Computed values

crystal	symmetry	case	lab value	method	result
Sr$_{3}$ReH$_{7}$	P6$_{3}$/mmc	-	-	PET-OMat-S (machine-learned potential)	min. optical phonon freq. at Γ (imag. as negative) -143.8 1/cm
AlOCl (aluminum oxychloride)	Pmmn	under uniaxial strain of -2% in the [100] direction	unstrained AlOCl (Pmmn): volume 16.71 Å³/atom (diffraction)	PBE+D3	atomic volume 14.9 Å³ per atom
TeMoO$_{6}$	P4/mbm	under 10 GPa	-	r2SCAN meta-GGA	change in cell volume -5.897 %
TaSnTe4	-	sheet	-	GGA-PBEsol	work function 4.96 eV
TaCoCuAl	Pmm2	-	-	optB86b-vdW	atomic volume 13.6 Å³ per atom
ZrSnS$_{4}$	-	two-dimensional structure, biaxially strained in plane by -0.5%	-	WC	E$_{vac}$ − E$_{CBM}$ 6.29 eV
Zr3N	R-3c	-2.25% biaxial strain in the (0001) plane	-	GGA-PBEsol	atomic volume 17.2 Å³ per atom
HfTaO$_{4}$	Cmmm	-	-	GGA-PBE	formation energy per atom -3.01 eV atom⁻¹
Y$_{2}$InN$_{3}$	P-3m1	-	-	DFT-LDA	effective mass of electrons 0.41 m_0
wurtzite MgSe	P63mc	-	-	r2SCAN meta-GGA	G$_{H}$ 17.60 GPa; isotropic Young's modulus in the Voigt–Reuss–Hill (VRH) scheme 47.30 GPa; C11 75.93 GPa; C12 41.84 GPa; C13 35.17 GPa
anti-Ruddlesden–Popper Ca$_{4}$As$_{2}$O	I4/mmm	-	a = 4.537 Å	GGA-PBEsol	density 3.505 g/cm³; mean nearest-neighbor separation 2.547 Å; lattice constant a 4.500 Å; c lattice constant 15.26 Å; As-site bond length averaged over the 9 nearest neighbours 3.124 Å
NaTa3O8	Pmmn	+2.4% uniaxial strain along [010], other dimensions held	-	GGA-PBEsol	effective mass of electrons 1.04 m_0